First-principles data

Task: estimate the PET-OMat-S (machine-learned potential) result for Ga5PAs4 (I-4) (-0.75% biaxial strain in the (001) plane).
Answer: strain energy per atom 0.847 meV/atom and mean in-plane normal stress in the tension-positive convention -0.797 GPa

Q: What does PBEsol give for MgCaOS (No. 160)?
A: The V/N is 15.5 Å3/atom.

Q: What does PET-OMat-S+D3(BJ) (machine-learned potential) give for lanthanum dititanate (No. 36) (-1.2% uniaxial deformation along [010])?
A: The V/N is 12.6 Å3/atom.
Experimentally, unstrained La2Ti2O7 (P21) has a volume of 12.65 Å³/atom (diffraction).

Q: What does PBEsol give for Mg₂GeO₂Se₂ (No. 8) (-4.5% uniaxial deformation along [010]) (remark: doubtful)?
A: The harmonic average of the effective mass of holes over crystal directions is 1.319 m_0.

Task: estimate the PBEsol result for RuRh (P-3m1).
Answer: V/N 13.5 Å3/atom

Q: What does PBEsol give for PbGe (No. 216) (+1.6% uniaxial deformation along [111])?
A: The V/N is 31.7 Å3/atom.

Task: estimate the PET-MAD-S 1.6 (machine-learned potential) result for chalcopyrite copper gallium disulfide (No. 122).
Answer: enthalpy of formation -0.74 eV atom⁻¹

Q: What does PET-MAD-S 1.6 (machine-learned potential) give for IrCu3 (Cmmm)?
A: The V/N is 12.7 Å3/atom.

Task: estimate the PBEsol result for Ti3Co2NiSi3 (Amm2) (+3% uniaxial strain along [100], other dimensions held).
Answer: DOS within ~0.2 eV of E_F 0.745 states/eV per atom and uniaxial stress (+ tensile, − compressive) 8.544 GPa

Q: What does SCAN give for magnesium metatitanate (No. 221)?
A: The K_0 is 205 GPa.
In experiments on MgTiO3 (R-3), the bulk modulus is 161 GPa (single crystal, high-pressure single-crystal X-ray diffraction).

Q: What does PBEsol give for tantalum(V) oxide (No. 59)?
A: The calculated band gap E_g is 2.12 eV.
In experiments on Ta2O5 (phase not stated), the band gap is 4.0 eV.

Q: What does PBE+D3(BJ) give for MoW₃Se₅Te₃ (No. 6)?
A: The cell length a is 5.808 angstrom, the b is 3.356 angstrom, the lattice constant c is 13.15 angstrom, the volumetric mass density is 9.236 g/cm³, the average nearest-neighbor distance is 2.580 angstrom and the angle β between the conventional lattice vectors a and c is 90.01 degrees.

Q: What does r2SCAN give for Al₄NiPt₂Co (No. 38) (ε_biax = +1.5% in the (001) plane)?
A: The V/N is 13.3 Å3/atom.

Q: What does PET-OMat-S (machine-learned potential) give for NiCuV (No. 44)?
A: The enthalpy of formation is -0.07 eV atom⁻¹.

Q: What does PBE give for L12 Pd₃V (remark: not the ground state)?
A: The magnetization M is 0.32 μ_B/atom.

Q: What does PBEsol give for cotunnite-type SrCl2 (Pnma)?
A: The V/N is 24.9 Å3/atom.
In the lab, SrCl2 (Fm-3m) shows a volume of 28.23 Å³/atom (diffraction).

Q: What does PBE+U give for Gd3NiSn2 (Pnma)?
A: The cell length a is 12.24 angstrom, the b is 4.361 angstrom and the lattice constant c is 11.88 angstrom.

Q: What does LDA give for WTiO₅ (No. 38) (+3% equibiaxial strain in (010), other strain components zero) (remark: doubtful: the cell's symmetry or starting geometry may have kept it from a lower structure)?
A: The DOS within ~0.2 eV of E_F is 0.091 states/eV per atom.

Task: estimate the PBEsol result for H₂CdGeO₄ (No. 6) (ε_biax = +1% in the (001) plane) (remark: doubtful).
Answer: shortest bond length from Cd to its first coordination sphere 2.215 angstrom

Q: What does revPBE give for Pb2HfTaO6 (P4/mmm)?
A: The enthalpy of formation is -2.21 eV atom⁻¹.

Task: estimate the PBE result for NbW2CN2 (P3m1).
Answer: DOS within ~0.4 eV of E_F 0.518 states/eV per atom

Q: What does PBE0@PBE give for Hf₂SrBaO₆ (No. 123) (+4.5% [110]/[001] shear strain)?
A: The calculated min. direct gap is 6.117 eV.

Q: What does PET-OMAD-S (machine-learned potential) give for W₅ZrN₆ (No. 162) (+0.5% uniaxial deformation along [1-100])?
A: The V/N is 10.3 Å3/atom.

Q: What does PBE give for lonsdaleite elemental silicon?
A: The polycrystalline shear modulus in the Voigt-Reuss-Hill approximation is 61.91 GPa, the VRH-averaged elastic modulus E is 150.7 GPa, the ΔE vs. the cubic diamond phase is 10.82 meV/atom, the Poisson's ratio (Voigt–Reuss–Hill average) is 0.217 and the empirical Vickers hardness estimate is 9.349 GPa.
Measurements on Si (Fd-3m) find a shear modulus of 65 GPa (single crystal, approximate), a Young's modulus of 162 GPa, a Poisson's ratio of 0.28 (298 K) and a Vickers hardness of 11.7 GPa (175 g load).

Q: What does PBEsol give for CuCo (No. 65)?
A: The DOS within ~0.2 eV of E_F is 0.948 states/eV per atom, the spin polarisation of the electronic states near the Fermi level is -65.93 % and the largest local magnetic moment (spin contribution) is 1.600 μB.

Task: estimate the PBE+D3(BJ) result for ScPSe₂Te₂ (No. 187).
Answer: enthalpy of formation -0.45 eV atom⁻¹

Q: What does PBEsol give for Ga₃P₂As (No. 156) (under 8 GPa)?
A: The calculated band gap E_g is 1.09 eV.

Q: What does LDA give for Al₃InZn₂O₈ (No. 166)?
A: The calculated min. direct gap is 2.905 eV.

Task: estimate the EAM (force field) result for TaTi (No. 65) (under uniaxial strain of -2.4% in the [100] direction, other dimensions fixed).
Answer: strain energy per atom 5.422 meV/atom and uniaxial stress (+ tensile, − compressive) -4.073 GPa

Q: What does PBEsol give for BaSrHfTiO6 (F-43m) (at 15 GPa)?
A: The cell length a is 7.888 angstrom, the volumetric mass density is 7.407 g/cm³, the average nearest-neighbor distance is 2.103 angstrom, the shortest bond length from Hf to its first coordination sphere is 2.027 angstrom, the maximum first-shell bond length around hafnium is 2.027 angstrom and the volumetric strain is -6.931 %.

Task: estimate the PW91 result for an isolated sheet of hafnium dioxide.
Answer: calculated band gap E_g 4.89 eV

Q: What does PBE give for AuCsSe (No. 63) (remark: without LO-TO splitting)?
A: The highest optical phonon frequency at Γ is 222 cm⁻¹.